Simulation summary

According to vdW-DF, a nanosheet of ordered Hf0.5Zr0.5S2 [P2_1/m] (1 layer) has an ionization energy of 6.39 eV.
At the r2SCAN level, the ordered In0.5Al0.5N (010) surface [Pna2_1] (6.6 Å film) shows an ionization energy of 5.73 eV.
According to r2SCAN, the In2GaP3 (11-20) surface [P3m1] (4.1 Å film) has an ionization energy of 5.71 eV.
At the r2SCAN level, a film with its surfaces parallel to the (001) planes of HfO2 (hafnium(IV) oxide) (about 10 Å thick, with S for the outermost O) shows an ionization energy of 7.16 eV.
At the r2SCAN level, a sheet of InSbSe3 (remark: doubtful) shows an ionization energy of 6.05 eV.
At the WC level, a sheet of MoS2 shows an ionization energy of 5.95 eV.
At the PBEsol level, a (110) slab of coloradoite (mercury(II) telluride) (11.5 Å film) shows an ionization energy of 4.83 eV. In the lab, HgTe (F-43m) shows an ionisation energy of 5.5 eV (photoelectric threshold).
At the PBE0@PBE level, a nanosheet of 3R-molybdenum(IV) telluride [R3m] (3 layers) (remark: doubtful) shows an ionization energy of 5.25 eV. Experimentally, MoTe2 (P63/mmc) has an ionisation energy of 4.9 eV ((0001) face, photoemission).
According to PBE+D3(BJ), the rutile germanium(IV) oxide (100) surface [P4_2/mnm] (9.0 Å film) has an ionization energy of 8.38 eV.
At the SCAN level, the rock-salt lead monoselenide (110) surface (19.8 Å film) shows an ionization energy of 4.68 eV.
According to RPBE, the (100) surface of In2AlP2As [Imm2] (8.3 Å film) has an ionization energy of 5.26 eV.
According to PBEsol, the ordered Cd0.5Zn0.5O (11-20) surface [R3m] (3.4 Å film) has an ionization energy of 5.57 eV.
According to revTPSS, the ordered AlAs0.5Sb0.5 (100) surface [P-4m2] (19.1 Å film) has an ionization energy of 4.95 eV.
According to HSE06@PBE, the cubic aluminium antimonide (110) surface (11.0 Å film) has an ionization energy of 5.16 eV. Experimentally, it has an ionisation energy of 5.22 eV ((110) face).
At the PBEsol level, the In6As5Sb (010) surface [Cm] (6.5 Å film) shows an ionization energy of 4.74 eV.
At the HSE06@PBE level, a nanosheet of As2S3 (arsenious sulfide) [P2_1/c] (1 layer) shows an ionization energy of 6.35 eV.